Relaxed structures from a DFT study of Na on Nb's site in Nb2O5 (C2/c)

They can include metastable forms and reference structures, such as a clean host or a free molecule. Learned potentials proposed many of the starting structures, and made any amorphous part.

A periodic cell (NaNb19O50, charge +3, net moment 1 μB), relaxed in HSE06 with forces of up to 0.22 eV/Å left:
70
Lattice="6.3972 -7.3394 0.0298 -7.8231 -2.4465 5.3619 -4.9713 -7.3394 -5.4214" pbc="T T T"
Nb -0.67 -13.71 -4.293
Nb -3.384 -10.992 -4.16
O -5.513 -7.047 -4.237
Na -3.544 -6.138 -4.056
O -1.642 -10.188 -3.405
O -1.728 -14.925 -3.296
O -4.121 -9.542 -2.848
O -7.082 -10.014 -2.676
O -0.781 -7.604 -2.617
O -0.108 -12.44 -2.544
O 1.188 -12.335 -2.479
O -3.006 -11.95 -2.179
O 3.135 -9.608 -2.052
O -3.228 -7.017 -1.864
Nb -4.057 -13.227 -1.379
O -5.953 -12.828 -1.441
Nb -7.787 -8.582 -1.41
Nb -4.236 -8.52 -1.391
O -6.042 -7.885 -1.396
Nb -1.522 -6.112 -1.419
Nb 2.1 -6.068 -1.356
O 0.355 -5.49 -1.367
Nb -1.376 -10.831 -1.348
O 0.408 -10.196 -1.27
Nb 2.161 -10.818 -0.995
O -8.761 -11.947 -0.865
O -2.417 -9.433 -0.661
O 3.992 -6.997 -0.734
O -2.467 -4.555 -0.674
O -2.611 -14.446 -0.637
O -4.908 -10.103 -0.163
O 1.47 -2.719 -0.234
O -4.925 -5.157 -0.066
O -1.459 -11.998 -0.025
O 1.508 -7.528 -0.034
O -1.418 -2.212 0.036
O -7.681 -9.608 0.057
O -1.431 -7.029 0.185
O -7.594 -14.096 0.305
O -10.192 -10.312 0.48
O -3.988 -12.644 0.592
O 2.54 -5.158 0.556
O -3.952 -7.721 0.701
O -3.969 -2.725 0.669
O -6.539 -13.489 0.959
O -6.749 -12.074 1.159
Nb -8.663 -10.969 1.207
O -0.356 -9.234 1.333
Nb -2.135 -8.474 1.285
O -6.796 -6.874 1.254
Nb -8.595 -6.203 1.285
Nb -5.052 -6.226 1.349
Nb -1.945 -3.66 1.256
Nb -4.859 -10.957 1.378
O -0.231 -4.343 1.37
Nb 1.349 -8.47 1.476
O -3.184 -10.161 1.979
O -3.009 -5.232 1.972
O -9.498 -7.551 2.118
O -5.753 -9.669 2.549
O -5.588 -4.684 2.51
O 0.7 -7.104 2.7
O -8.501 -5.062 2.702
O -2.144 -7.698 2.899
O -4.623 -7.045 3.322
O -4.606 -2.119 3.329
Nb -2.782 -5.951 3.725
Nb -2.716 -10.989 3.922
O -1.008 -10.285 4.001
Nb -5.609 -3.646 3.981

A periodic cell (NaNb19O50, charge +1, net moment 1 μB), relaxed in HSE06 with forces of up to 0.46 eV/Å left:
70
Lattice="6.3972 -7.3394 0.0298 -7.8231 -2.4465 5.3619 -4.9713 -7.3394 -5.4214" pbc="T T T"
O 1.084 -14.411 -4.599
Nb -1.008 -13.338 -4.111
Nb -3.64 -10.819 -4.036
Na -3.232 -6.05 -3.931
O -1.709 -14.964 -3.368
O -1.708 -10.102 -3.39
O -4.209 -9.372 -2.906
O 2.02 -11.887 -2.824
O -0.716 -12.473 -2.595
O -7.119 -10.017 -2.561
O -0.752 -7.543 -2.526
O -3.232 -11.791 -2.122
O 3.136 -9.463 -2.025
O -3.207 -6.972 -1.824
Nb -4.035 -13.264 -1.384
Nb -1.351 -10.866 -1.399
Nb -7.776 -8.506 -1.385
O -6.016 -7.79 -1.404
Nb 2.146 -6.105 -1.39
Nb 2.133 -11.111 -1.32
O 0.383 -10.245 -1.292
Nb -4.212 -8.411 -1.316
Nb -1.41 -6.058 -1.283
O 0.4 -5.433 -1.254
O -5.914 -12.948 -1.242
O -8.718 -11.951 -0.817
O -2.42 -9.399 -0.694
O 3.918 -6.996 -0.699
O -2.57 -14.379 -0.604
O -2.452 -4.53 -0.643
O -6.095 -16.497 -0.267
O -4.936 -10.06 -0.228
O 1.421 -2.687 -0.203
O 1.487 -7.584 -0.078
O -4.941 -5.188 -0.124
O -1.472 -11.946 0.009
O -7.8 -14.474 0.097
O -7.762 -9.451 0.098
O -1.502 -2.179 0.109
O -1.417 -7.041 0.212
O -10.152 -10.293 0.518
O -3.971 -12.614 0.662
O -3.954 -7.694 0.7
O 2.401 -5.169 0.74
O -3.946 -2.749 0.775
O -6.757 -11.668 1.235
Nb -8.593 -10.962 1.341
Nb -5.022 -11.034 1.253
Nb -2.151 -8.643 1.299
O -6.729 -6.76 1.319
O -0.36 -9.263 1.374
Nb 1.42 -8.581 1.399
Nb -4.962 -6.164 1.391
Nb -8.522 -6.062 1.366
O -0.375 -4.272 1.382
Nb -2.209 -3.686 1.371
O -3.197 -10.092 1.958
O -3.092 -5.249 2.037
O -9.314 -7.453 2.192
O -5.706 -9.542 2.495
O -5.59 -4.626 2.54
O 0.783 -7.08 2.672
O -2.125 -7.657 2.838
O -8.405 -4.907 2.782
O -4.642 -7.036 3.368
O -4.631 -2.086 3.383
Nb -3.103 -11.093 3.975
Nb -2.718 -6.203 3.991
Nb -5.358 -3.716 4.083
O -1.066 -10.157 4.196

A periodic cell (NaNb19O50), relaxed in HSE06 with forces of up to 0.55 eV/Å left:
70
Lattice="6.3972 -7.3394 0.0298 -7.8231 -2.4465 5.3619 -4.9713 -7.3394 -5.4214" pbc="T T T"
O 0.998 -14.261 -4.497
Nb -0.841 -13.431 -4.097
Nb -3.564 -10.941 -4.08
Na -3.345 -6.119 -3.952
O -1.721 -14.977 -3.366
O -1.695 -10.13 -3.398
O -4.169 -9.451 -2.897
O 2.055 -11.847 -2.822
O -0.688 -12.49 -2.593
O -7.121 -10.024 -2.56
O -0.747 -7.563 -2.551
O -3.217 -11.826 -2.107
O 3.167 -9.44 -2.016
O -3.203 -7 -1.838
Nb -4.056 -13.278 -1.373
Nb -1.338 -10.893 -1.4
Nb -7.776 -8.509 -1.382
Nb -4.197 -8.473 -1.361
O -6.014 -7.823 -1.416
Nb 2.151 -6.076 -1.361
Nb 2.163 -11.071 -1.318
O 0.388 -10.247 -1.29
Nb -1.429 -6.077 -1.318
O 0.386 -5.438 -1.267
O -5.923 -12.93 -1.249
O -8.75 -11.919 -0.827
O -2.411 -9.422 -0.7
O 3.9 -6.998 -0.716
O -2.44 -4.531 -0.652
O -2.568 -14.384 -0.606
O -6.193 -16.357 -0.314
O -4.923 -10.058 -0.201
O 1.436 -2.728 -0.196
O 1.467 -7.588 -0.083
O -4.936 -5.166 -0.128
O -1.459 -11.958 0.019
O -7.861 -14.394 0.099
O -7.76 -9.461 0.097
O -1.498 -2.174 0.119
O -1.414 -7.047 0.185
O -10.156 -10.308 0.521
O -3.964 -12.608 0.67
O -3.956 -7.683 0.692
O 2.462 -5.211 0.712
O -3.939 -2.74 0.771
O -6.742 -11.667 1.242
Nb -8.596 -10.987 1.316
Nb -5.01 -11.023 1.291
Nb -2.155 -8.616 1.312
O -6.731 -6.749 1.316
O -0.361 -9.252 1.39
Nb 1.424 -8.576 1.395
Nb -4.955 -6.158 1.373
Nb -8.535 -6.077 1.37
O -0.357 -4.285 1.379
Nb -2.184 -3.684 1.366
O -3.179 -10.087 1.972
O -3.102 -5.229 2.011
O -9.344 -7.486 2.158
O -5.694 -9.53 2.521
O -5.591 -4.619 2.565
O 0.776 -7.083 2.673
O -2.147 -7.613 2.812
O -8.414 -4.933 2.79
O -4.647 -7.016 3.357
O -4.64 -2.081 3.393
Nb -3.047 -11.047 3.999
Nb -2.762 -6.141 4.006
Nb -5.469 -3.653 4.086
O -1.084 -10.165 4.272

A periodic cell (NaNb19O50, charge -1, net moment 1 μB), relaxed in HSE06 with forces of up to 0.43 eV/Å left:
70
Lattice="6.3972 -7.3394 0.0298 -7.8231 -2.4465 5.3619 -4.9713 -7.3394 -5.4214" pbc="T T T"
O 1.027 -13.895 -4.421
Nb -0.934 -13.385 -4.069
Nb -3.576 -10.923 -4.06
Na -3.261 -6.228 -3.837
O -1.719 -14.986 -3.376
O -1.714 -10.145 -3.393
O -4.182 -9.434 -2.881
O 2.112 -11.837 -2.838
O -7.122 -10.034 -2.572
O -0.766 -7.607 -2.579
O -0.735 -12.495 -2.544
O -3.251 -11.831 -2.083
O 3.205 -9.422 -2.021
O -3.205 -7.023 -1.783
Nb -4.102 -13.294 -1.38
Nb 2.216 -11.014 -1.357
Nb -1.343 -10.896 -1.367
Nb -7.799 -8.539 -1.397
O -6.029 -7.848 -1.411
Nb 2.173 -6.106 -1.37
O 0.398 -10.281 -1.289
Nb -4.215 -8.488 -1.315
Nb -1.408 -6.093 -1.326
O 0.4 -5.465 -1.281
O -5.954 -12.953 -1.245
O -8.733 -11.901 -0.84
O -2.414 -9.43 -0.7
O 3.936 -6.983 -0.694
O -2.406 -4.527 -0.672
O -2.577 -14.402 -0.646
O -4.903 -10.08 -0.155
O -4.891 -5.159 -0.151
O 1.464 -2.76 -0.198
O 1.485 -7.603 -0.101
O -6.123 -15.803 -0.018
O -1.469 -11.958 0.047
O -7.778 -9.473 0.096
O -1.441 -2.137 0.121
O -8.038 -14.299 0.157
O -1.402 -7.057 0.185
O -10.169 -10.349 0.464
O -3.981 -12.661 0.653
O -3.942 -7.694 0.713
O 2.379 -5.226 0.736
O -3.92 -2.742 0.756
O -6.735 -11.672 1.253
Nb -4.98 -11.076 1.329
Nb -8.599 -11.025 1.272
Nb -2.164 -8.592 1.335
O -6.715 -6.774 1.277
Nb -8.543 -6.157 1.328
Nb -2.176 -3.682 1.342
O -0.351 -9.247 1.351
Nb 1.419 -8.592 1.383
Nb -4.957 -6.121 1.355
O -0.359 -4.289 1.384
O -3.162 -10.11 1.976
O -3.072 -5.23 1.994
O -9.309 -7.596 2.131
O -5.681 -9.543 2.517
O -5.558 -4.651 2.541
O 0.773 -7.083 2.641
O -2.156 -7.627 2.828
O -8.534 -5.09 2.761
O -4.644 -7.027 3.358
O -4.642 -2.082 3.362
Nb -2.877 -10.977 4.002
O -1.043 -10.398 3.959
Nb -2.838 -6.106 4.04
Nb -5.636 -3.6 4.042

A periodic cell (NaNb19O50, charge -2), relaxed in HSE06 with forces of up to 0.19 eV/Å left:
70
Lattice="6.3972 -7.3394 0.0298 -7.8231 -2.4465 5.3619 -4.9713 -7.3394 -5.4214" pbc="T T T"
Nb -0.687 -13.526 -4.112
Nb -3.51 -11.046 -4.053
O -5.626 -7.095 -4.14
Na -3.635 -6.392 -3.991
O -1.805 -15.034 -3.358
O -1.686 -10.116 -3.41
O 2.925 -11.808 -2.816
O -4.199 -9.509 -2.828
O -0.817 -7.472 -2.687
O -0.645 -12.53 -2.551
O -7.14 -10.015 -2.622
O -3.119 -11.839 -2.067
O 3.173 -9.35 -1.959
O -3.227 -7.051 -1.803
Nb -1.493 -11.071 -1.493
O 0.49 -10.454 -1.499
O -6.092 -12.693 -1.412
Nb -7.816 -8.483 -1.422
O 0.291 -5.449 -1.402
Nb -4.229 -8.559 -1.317
O -6.031 -7.879 -1.349
Nb -1.526 -6.142 -1.298
Nb 2.079 -6.042 -1.334
Nb -4.396 -13.611 -1.2
Nb 2.238 -10.879 -1.175
O -8.798 -11.96 -0.807
O -2.39 -9.466 -0.69
O 3.893 -6.985 -0.689
O -2.441 -14.352 -0.63
O -2.407 -4.582 -0.557
O -5.035 -14.966 -0.398
O 1.428 -7.618 -0.155
O -4.919 -5.197 -0.171
O -4.923 -10.04 -0.104
O 1.444 -2.74 -0.128
O -7.791 -9.522 0.03
O -7.839 -14.43 0.096
O -1.458 -2.213 0.104
O -1.425 -11.906 0.152
O -1.394 -7.083 0.191
O -10.194 -10.331 0.448
O -3.961 -12.535 0.627
O 2.356 -5.225 0.637
O -3.939 -2.789 0.594
O -3.955 -7.691 0.732
Nb -8.617 -10.986 1.22
Nb -8.537 -5.964 1.249
O -6.742 -11.686 1.275
Nb -2.152 -8.66 1.329
O -6.818 -6.778 1.32
Nb -4.981 -6.15 1.343
Nb -5.021 -11.03 1.386
O -0.353 -9.27 1.365
Nb 1.389 -8.444 1.433
O -0.345 -4.337 1.389
Nb -2.124 -3.734 1.362
O -3.15 -10.121 2.034
O -3.156 -5.245 1.989
O -9.952 -7.318 2.242
O -5.694 -9.509 2.538
O 0.723 -7.011 2.487
O -5.619 -4.679 2.542
O -2.163 -7.628 2.798
O -8.547 -5.062 2.772
O -4.67 -2.119 3.332
O -4.694 -7.031 3.352
O -1.053 -10.33 4.029
Nb -2.842 -6.114 4.008
Nb -5.658 -3.614 4.039
Nb -2.864 -10.915 4.085

A periodic cell (NaNb19O50, charge -4), relaxed in HSE06 with forces of up to 0.15 eV/Å left:
70
Lattice="6.3972 -7.3394 0.0298 -7.8231 -2.4465 5.3619 -4.9713 -7.3394 -5.4214" pbc="T T T"
Nb -0.649 -13.532 -4.086
O -5.544 -7.019 -4.062
Nb -3.537 -11.087 -4.025
Na -3.528 -6.209 -3.967
O -1.763 -15.041 -3.363
O -1.714 -10.129 -3.437
O 2.076 -11.822 -2.793
O -4.215 -9.49 -2.84
O -0.698 -12.504 -2.551
O -7.11 -10.038 -2.608
O -0.759 -7.599 -2.586
O -3.195 -11.82 -2.091
O 3.17 -9.401 -2.006
O -3.216 -7.025 -1.846
O -6.076 -12.69 -1.419
Nb -1.478 -11.066 -1.421
Nb -7.817 -8.506 -1.405
Nb -1.501 -6.079 -1.375
Nb -4.353 -13.596 -1.268
Nb 2.096 -10.942 -1.337
O 0.311 -10.292 -1.34
Nb -4.214 -8.527 -1.342
O -6.03 -7.887 -1.339
Nb 2.127 -6.069 -1.326
O 0.351 -5.471 -1.329
O -8.785 -11.953 -0.793
O -2.396 -14.329 -0.676
O -2.445 -9.437 -0.678
O 3.937 -6.999 -0.686
O -2.454 -4.545 -0.688
O -4.98 -14.96 -0.45
O 1.474 -7.644 -0.158
O -4.923 -10.042 -0.116
O -4.946 -5.133 -0.123
O 1.456 -2.731 -0.101
O -7.827 -14.437 0.082
O -1.443 -11.935 0.126
O -7.801 -9.51 0.064
O -1.426 -7.054 0.138
O -1.469 -2.188 0.088
O -10.183 -10.315 0.493
O 2.368 -5.228 0.64
O -3.964 -12.584 0.669
O -3.957 -7.657 0.719
O -3.934 -2.751 0.744
O -6.737 -11.674 1.267
Nb -8.612 -11.023 1.278
Nb -2.144 -8.609 1.29
O -6.746 -6.771 1.328
Nb -8.577 -6.154 1.313
O -0.383 -4.309 1.325
Nb -2.188 -3.688 1.332
Nb -4.989 -11.057 1.352
O -0.356 -9.229 1.374
Nb 1.442 -8.525 1.4
Nb -4.979 -6.122 1.366
O -3.148 -10.1 2
O -3.136 -5.23 1.987
O -9.392 -7.599 2.075
O -5.664 -9.523 2.546
O 0.776 -7.011 2.468
O -5.606 -4.661 2.597
O -2.162 -7.6 2.778
O -8.556 -5.092 2.77
O -4.667 -7.026 3.361
O -4.655 -2.112 3.377
Nb -2.871 -10.965 4.014
O -1.067 -10.336 4.031
Nb -2.824 -6.095 4.014
Nb -5.672 -3.61 4.105

A periodic cell (NaNb19O50, charge -3, net moment 1 μB), relaxed in HSE06 with forces of up to 0.16 eV/Å left:
70
Lattice="6.3972 -7.3394 0.0298 -7.8231 -2.4465 5.3619 -4.9713 -7.3394 -5.4214" pbc="T T T"
Nb -0.666 -13.528 -4.08
Nb -3.514 -11.033 -4.067
O -5.568 -7.02 -4.044
Na -3.525 -6.262 -3.941
O -1.806 -15.022 -3.353
O -1.726 -10.134 -3.43
O 2.078 -11.824 -2.834
O -4.207 -9.5 -2.838
O -7.128 -10.024 -2.621
O -0.76 -7.607 -2.587
O -0.724 -12.483 -2.545
O -3.223 -11.848 -2.056
O 3.178 -9.416 -2.008
O -3.214 -7.039 -1.829
Nb -4.277 -13.361 -1.373
O -6.056 -12.679 -1.421
Nb -1.393 -11.016 -1.4
Nb 2.152 -10.984 -1.357
Nb -7.824 -8.485 -1.399
Nb -1.483 -6.099 -1.372
O 0.356 -10.283 -1.315
Nb -4.212 -8.535 -1.332
O -6.032 -7.892 -1.336
Nb 2.134 -6.067 -1.319
O 0.356 -5.471 -1.326
O -8.791 -11.962 -0.805
O -2.42 -14.311 -0.693
O -2.433 -9.445 -0.683
O 3.93 -7.006 -0.675
O -2.445 -4.549 -0.689
O -5.002 -14.902 -0.386
O 1.435 -2.739 -0.153
O -4.918 -10.056 -0.111
O 1.46 -7.616 -0.109
O -4.936 -5.157 -0.149
O -7.826 -14.434 0.087
O -1.453 -11.93 0.113
O -7.817 -9.502 0.065
O -1.421 -7.058 0.148
O -1.469 -2.201 0.087
O -10.192 -10.338 0.479
O -3.993 -12.612 0.658
O -3.953 -7.669 0.723
O 2.364 -5.212 0.656
O -3.946 -2.763 0.732
O -6.744 -11.675 1.26
Nb -8.613 -11.014 1.264
Nb -2.146 -8.608 1.304
O -6.746 -6.77 1.318
Nb -8.582 -6.168 1.31
Nb -2.152 -3.704 1.339
Nb -4.999 -11.058 1.365
O -0.352 -9.225 1.383
Nb 1.468 -8.595 1.383
Nb -4.975 -6.125 1.352
O -0.358 -4.319 1.359
O -3.152 -10.101 2.005
O -3.125 -5.232 1.98
O -9.391 -7.605 2.082
O -5.674 -9.538 2.565
O 0.716 -7.055 2.6
O -5.601 -4.652 2.568
O -2.156 -7.602 2.793
O -8.559 -5.088 2.757
O -4.661 -7.024 3.366
O -4.669 -2.097 3.381
Nb -2.865 -10.967 4.015
O -1.063 -10.325 4.036
Nb -2.832 -6.11 4.017
Nb -5.668 -3.603 4.071

A periodic cell (NaNb19O50, charge +2), relaxed in HSE06 with forces of up to 0.33 eV/Å left:
70
Lattice="6.3972 -7.3394 0.0298 -7.8231 -2.4465 5.3619 -4.9713 -7.3394 -5.4214" pbc="T T T"
Nb -3.377 -10.955 -4.159
O 0.855 -14.239 -4.064
Nb -0.809 -13.699 -4.025
Na -3.402 -6.447 -4.037
O -1.659 -10.175 -3.438
O -1.801 -15.124 -3.286
O 1.511 -12.033 -3.289
O -4.141 -9.46 -2.953
O -0.829 -12.543 -2.572
O -7.073 -10.065 -2.6
O -0.787 -7.593 -2.589
O -3.243 -11.823 -2.087
O 3.159 -9.527 -2.015
O -3.233 -7.01 -1.834
Nb -1.331 -11.011 -1.393
O 0.484 -10.385 -1.401
Nb -7.784 -8.566 -1.391
Nb -4.186 -8.549 -1.407
O -6.034 -7.921 -1.363
Nb -1.468 -6.118 -1.374
Nb -4.083 -13.23 -1.329
O -5.984 -12.946 -1.322
Nb 2.158 -6.048 -1.322
O 0.374 -5.486 -1.337
Nb 2.261 -10.784 -0.932
O -8.685 -12.07 -0.814
O -2.625 -14.429 -0.651
O -2.41 -9.488 -0.743
O 3.992 -6.975 -0.68
O -2.429 -4.515 -0.653
O 1.439 -2.811 -0.299
O -4.896 -10.09 -0.167
O -4.911 -5.206 -0.24
O 1.503 -7.553 -0.03
O -1.495 -11.997 0.058
O -7.784 -9.54 0.09
O -1.425 -2.142 0.087
O -1.42 -7.066 0.165
O -7.526 -14.368 0.336
O -10.144 -10.438 0.388
O -4.025 -12.665 0.645
O 2.548 -5.165 0.603
O -3.944 -7.714 0.698
O -3.972 -2.732 0.705
O -6.463 -13.975 0.974
O -6.803 -6.841 1.235
O -6.723 -11.672 1.285
Nb -8.556 -11.006 1.269
O -0.384 -9.302 1.288
Nb -2.184 -8.59 1.267
Nb -5.07 -6.193 1.258
Nb -1.885 -3.59 1.265
Nb -4.983 -10.985 1.361
Nb -8.63 -6.184 1.353
O -0.221 -4.348 1.383
Nb 1.276 -8.451 1.501
O -2.965 -5.223 1.91
O -3.157 -10.151 2.021
O -9.52 -7.574 2.122
O -5.501 -4.714 2.468
O -5.654 -9.548 2.571
O 0.677 -7.076 2.672
O -2.111 -7.741 2.85
O -8.523 -5.077 2.767
O -4.578 -7.035 3.305
O -4.657 -2.161 3.331
Nb -2.805 -5.972 3.596
Nb -2.765 -10.885 3.945
O -1 -10.297 4.024
Nb -5.612 -3.669 3.999

A periodic cell (NaNb19O50, charge +4), relaxed in DD-RSH-CAM with forces of up to 0.14 eV/Å left:
70
Lattice="6.3972 -7.3394 0.0298 -7.8231 -2.4465 5.3619 -4.9713 -7.3394 -5.4214" pbc="T T T"
Nb -0.743 -13.803 -4.35
O 0.857 -14.324 -4.203
Nb -3.343 -10.989 -4.149
Na -3.527 -6.216 -4.05
O -1.652 -10.175 -3.376
O -1.735 -14.969 -3.27
O -4.101 -9.536 -2.822
O -0.1 -12.371 -2.684
O 1.11 -12.147 -2.729
O -7.08 -10.022 -2.674
O -0.82 -7.599 -2.625
O -3.011 -11.942 -2.168
O 3.14 -9.619 -2.043
O -3.241 -7.009 -1.845
Nb -4.047 -13.217 -1.362
O -5.959 -12.886 -1.39
Nb -7.787 -8.621 -1.407
Nb -4.246 -8.53 -1.377
O -6.053 -7.922 -1.389
Nb -1.552 -6.101 -1.427
Nb 2.089 -6.068 -1.378
O 0.348 -5.532 -1.379
Nb -1.398 -10.793 -1.326
O 0.403 -10.238 -1.239
O -8.762 -11.983 -0.852
Nb 2.178 -10.774 -0.922
O 3.99 -7.042 -0.764
O -2.607 -14.453 -0.637
O -2.427 -9.414 -0.617
O -2.453 -4.536 -0.644
O -4.908 -5.166 -0.16
O 1.498 -2.732 -0.222
O -1.467 -12.002 -0.058
O -4.893 -10.111 -0.132
O 1.537 -7.499 0.009
O -1.404 -2.204 0.043
O -7.681 -9.654 0.054
O -1.443 -7.003 0.189
O -7.618 -14.053 0.421
O -10.188 -10.329 0.467
O 2.584 -5.146 0.544
O -3.98 -12.655 0.587
O -3.962 -7.695 0.703
O -3.96 -2.69 0.692
O -6.572 -13.522 1.027
O -6.736 -12.172 1.248
Nb -8.683 -10.953 1.209
O -6.798 -6.84 1.215
Nb -1.885 -3.635 1.249
O -0.376 -9.192 1.338
Nb -2.132 -8.417 1.278
Nb -8.612 -6.22 1.258
Nb -5.068 -6.203 1.297
Nb -4.807 -10.939 1.413
O -0.195 -4.316 1.395
Nb 1.323 -8.437 1.506
O -3.176 -10.153 1.992
O -2.973 -5.216 1.982
O -9.497 -7.546 2.124
O -5.546 -4.69 2.478
O -5.757 -9.695 2.555
O 0.709 -7.094 2.715
O -8.513 -5.065 2.672
O -2.176 -7.697 2.915
O -4.652 -7.052 3.283
O -4.613 -2.14 3.333
Nb -2.783 -5.946 3.675
Nb -2.681 -11.024 3.9
O -0.981 -10.342 3.992
Nb -5.585 -3.684 3.968

A periodic cell (NaNb19O50, charge +4), relaxed in DD-RSH-CAM with forces of up to 0.29 eV/Å left:
70
Lattice="6.3972 -7.3394 0.0298 -7.8231 -2.4465 5.3619 -4.9713 -7.3394 -5.4214" pbc="T T T"
Nb -0.752 -13.806 -4.3
O 0.851 -14.319 -4.196
Nb -3.341 -10.984 -4.15
Na -3.563 -6.198 -3.997
O -1.635 -10.174 -3.396
O -1.734 -14.995 -3.266
O -4.08 -9.54 -2.824
O -7.086 -10.026 -2.677
O -0.122 -12.439 -2.551
O -0.815 -7.587 -2.628
O 1.149 -12.291 -2.518
O -2.991 -11.958 -2.18
O 3.096 -9.651 -2.083
O -3.221 -7.021 -1.82
Nb -4.037 -13.235 -1.385
O -5.954 -12.872 -1.432
Nb -7.771 -8.631 -1.414
Nb -4.228 -8.549 -1.365
O -6.041 -7.941 -1.378
Nb -1.545 -6.093 -1.433
Nb 2.104 -6.07 -1.355
O 0.366 -5.534 -1.375
Nb -1.39 -10.824 -1.324
O 0.393 -10.225 -1.25
Nb 2.15 -10.82 -0.968
O -8.78 -11.963 -0.876
O 3.996 -7.032 -0.738
O -2.44 -4.54 -0.654
O -2.606 -14.452 -0.641
O -2.413 -9.415 -0.621
O 1.499 -2.732 -0.221
O -4.878 -10.116 -0.134
O -4.901 -5.176 -0.092
O -1.481 -11.986 -0.02
O 1.538 -7.499 0.015
O -1.408 -2.188 0.046
O -7.693 -9.654 0.056
O -1.42 -6.988 0.202
O -7.577 -13.971 0.366
O -10.225 -10.298 0.464
O 2.612 -5.14 0.547
O -3.996 -12.664 0.574
O -3.959 -7.713 0.705
O -3.975 -2.711 0.656
O -6.585 -13.389 0.936
O -6.754 -12.102 1.151
Nb -8.729 -10.925 1.198
O -6.835 -6.861 1.208
Nb -1.891 -3.62 1.225
O -0.376 -9.209 1.334
Nb -2.113 -8.393 1.254
Nb -8.638 -6.213 1.262
Nb -5.101 -6.243 1.317
Nb -4.764 -10.912 1.432
O -0.2 -4.302 1.381
Nb 1.328 -8.478 1.486
O -3.154 -10.14 2.004
O -2.977 -5.201 1.958
O -9.514 -7.548 2.132
O -5.582 -4.709 2.478
O -5.733 -9.687 2.56
O 0.717 -7.115 2.706
O -8.539 -5.063 2.682
O -2.18 -7.677 2.904
O -4.654 -7.048 3.278
O -4.614 -2.151 3.316
Nb -2.777 -5.926 3.629
Nb -2.665 -10.999 3.908
Nb -5.568 -3.691 3.95
O -0.98 -10.332 4

A periodic cell (NaNb19O50, charge +3, net moment 1 μB), relaxed in DD-RSH-CAM with forces of up to 0.12 eV/Å left:
70
Lattice="6.3972 -7.3394 0.0298 -7.8231 -2.4465 5.3619 -4.9713 -7.3394 -5.4214" pbc="T T T"
Nb -0.684 -13.702 -4.299
Nb -3.371 -10.981 -4.155
O -5.524 -7.005 -4.247
Na -3.537 -6.186 -4.028
O -1.648 -10.178 -3.404
O -1.723 -14.921 -3.296
O -4.107 -9.544 -2.825
O -7.094 -10.003 -2.697
O -0.133 -12.431 -2.562
O -0.794 -7.597 -2.642
O 1.149 -12.366 -2.458
O -3.009 -11.95 -2.179
O 3.115 -9.628 -2.061
O -3.224 -7.029 -1.855
Nb -4.042 -13.227 -1.372
O -5.94 -12.861 -1.429
Nb -7.783 -8.591 -1.425
Nb -4.23 -8.532 -1.377
O -6.036 -7.922 -1.391
Nb -1.53 -6.117 -1.427
Nb 2.103 -6.075 -1.353
O 0.356 -5.531 -1.371
Nb -1.379 -10.837 -1.349
O 0.404 -10.237 -1.266
Nb 2.162 -10.823 -0.979
O -8.761 -11.952 -0.877
O 3.993 -7.002 -0.729
O -2.466 -4.56 -0.67
O -2.601 -14.443 -0.64
O -2.415 -9.44 -0.647
O 1.488 -2.717 -0.222
O -4.894 -10.099 -0.136
O -1.469 -11.999 -0.038
O -7.698 -9.611 0.035
O 1.527 -7.519 -0.017
O -4.9 -5.154 -0.048
O -1.437 -2.218 0.017
O -1.441 -7.033 0.166
O -7.597 -14.069 0.288
O -10.181 -10.323 0.46
O -3.981 -12.64 0.583
O 2.536 -5.148 0.552
O -3.949 -7.711 0.701
O -3.976 -2.715 0.654
O -6.572 -13.454 0.989
O -6.76 -12.052 1.131
Nb -8.659 -10.967 1.2
O -0.358 -9.191 1.335
Nb -2.141 -8.461 1.276
O -6.796 -6.833 1.253
Nb -8.606 -6.203 1.279
Nb -1.939 -3.659 1.25
Nb -4.85 -10.957 1.394
Nb -5.049 -6.22 1.36
O -0.225 -4.301 1.374
Nb 1.348 -8.453 1.485
O -3.187 -10.153 1.991
O -2.983 -5.217 1.99
O -9.494 -7.544 2.119
O -5.567 -4.692 2.52
O -5.737 -9.678 2.562
O 0.722 -7.1 2.706
O -8.528 -5.056 2.684
O -2.164 -7.686 2.879
O -4.632 -7.054 3.315
O -4.607 -2.125 3.316
Nb -2.769 -5.958 3.733
Nb -2.712 -10.996 3.918
O -1.003 -10.328 3.997
Nb -5.594 -3.654 3.982
